First-principles data

At the HSE06@PBE level, Sb2Se2Te (space group R3m) (+2% biaxial strain in the (0001) plane) (remark: doubtful: the gap is so narrow that the bands may be crossed or inverted) shows a calculated smallest direct gap of 0.099 eV.
According to HSE06@PBE, W2MoO9 (space group P-3m1) (+1.6% uniaxial strain along [0001], other dimensions held) has a calculated smallest direct gap of 2.124 eV.
At the HSE level, Ge2SnTiO6 (space group P4/mmm) shows a calculated smallest direct gap of 3.166 eV.
At the DFT-LDA level, rock-salt magnesium oxide shows a calculated smallest direct gap of 4.771 eV. As measured, MgO (Fm-3m) has a band gap of 7.77 eV (reflectance).
At the GGA-PBEsol level, tungsten trioxide (space group Pm-3m) (biaxially strained by +1.5% in the (001) plane) shows a calculated smallest direct gap of 1.573 eV. Experiment gives unstrained WO3 (P21/c) a smallest direct gap of 3.5 eV (direct optical gap, photoelectrochemical).
According to HSE06@PBE, RbSO2F (space group P21/m) (+2% biaxial strain in the (001) plane, other dimensions held) has a calculated smallest direct gap of 5.772 eV.
According to rSCAN, GeSiO4 (space group P21) (+2% biaxial strain in the (001) plane) has a calculated smallest direct gap of 4.972 eV.
At the HSE level, Sc2AsPO8 (space group I-4m2) shows a calculated smallest direct gap of 5.782 eV.
At the GW (G₀W₀@PBE) level, h-boron nitride (biaxially strained by +3% in the (0001) plane) shows a calculated smallest direct gap of 4.798 eV. Experiment gives BN (hexagonal (h-BN), P63/mmc) a smallest direct gap of 6.4 eV (film, 300 K, photocurrent spectroscopy).
At the GGA-PBE level, a sheet of As2SeS2 (-1% biaxial strain in its plane) shows a calculated smallest direct gap of 2.198 eV.
According to GW (G₀W₀@LDA), NaCu3O2 (space group R-3m) has a calculated smallest direct gap of 2.492 eV.
According to DFT-LDA, In6P5As (space group C222) (-2.4% biaxial strain in the (001) plane, other dimensions held) has a calculated smallest direct gap of 0.286 eV.
At the DFT-LDA level, tin monoxide (space group Cmc21) (pressure: 2 GPa) shows a calculated smallest direct gap of 1.337 eV. In experiments on SnO (P4/nmm) at ambient pressure, the smallest direct gap is 2.5 eV.
At the GGA-PBEsol level, a 2D sheet of molybdenum trioxide (biaxial in-plane strain ε = +1.5%) shows a calculated smallest direct gap of 2.770 eV.
At the HSE06@PBE level, rhombohedral BiAlO3 (space group R3c) (-2.25% biaxial strain in the (0001) plane) shows a calculated smallest direct gap of 4.004 eV.
At the HSE06@PBE level, TeO2 (space group P43212) (-0.8% biaxial strain in the (001) plane) shows a calculated smallest direct gap of 4.020 eV. In experiments on unstrained TeO2 (alpha-TeO2 (paratellurite), P41212), the smallest direct gap is 3.79 eV (powder, diffuse reflectance spectroscopy).